At the N12-SX level, trigonal RhMgKCl6 (space group P312) (on the lattice of RbMgRhCl6) shows a theoretical smallest direct gap of 3.758 eV.
At the HISS level, monoclinic HgCdBeSe3 (space group Cm) shows a theoretical smallest direct gap of 1.800 eV.
According to HSE06, tetragonal VLaO4 (space group I41/amd) (+3% uniaxial strain along [001], other dimensions held) has a theoretical smallest direct gap of 4.487 eV.
At the HSE06 level, rhombohedral Bi2Au3K2Cs (space group R-3m) (on the lattice of CsRb2Au3Bi2) shows a theoretical smallest direct gap of 1.446 eV.
According to MS0, MgHgTe2 (space group R3m) (on the lattice of MgCdTe2) has a theoretical smallest direct gap of 0.313 eV.
At the HSE06+D3(BJ) level, monoclinic SbNTe (space group P21/c) (+3% biaxial strain in the (001) plane) shows a theoretical smallest direct gap of 1.344 eV and a direction-averaged in-plane stress σ_ip (positive for tension) of 0.205 GPa.
At the PBEsol level, Zn3S2Se (space group R3m) shows a theoretical smallest direct gap of 1.553 eV.
According to GW (G₀W₀@PBEsol), GeSbO2I (space group I4mm) has a theoretical smallest direct gap of 2.781 eV.
At the SCAN level, trigonal Y2Cs2S3Te (space group P3m1) (-4.5% biaxial strain in the (0001) plane, other dimensions held) shows a theoretical smallest direct gap of 1.645 eV.
At the HSE12 level, tetragonal Sn3Si5 (space group I-42m) shows a theoretical smallest direct gap of 1.329 eV and a hole effective mass (harmonic mean over directions) of 0.163 m0.
When WS2 (P63/mmc) is measured, the smallest direct gap is 1.97 eV (roughly, as the A exciton's energy, at an unstated temperature, by spectroscopic ellipsometry, on exfoliated multilayer flakes). At the HSE06+D3(BJ) level, 2H-WS2 (space group P63/mmc) (+1.2% shear strain between [0001] and [11-20]) shows a theoretical smallest direct gap of 2.246 eV.
According to HSE06, tetragonal Al4CN2O (space group I-42m) has a theoretical smallest direct gap of 3.592 eV.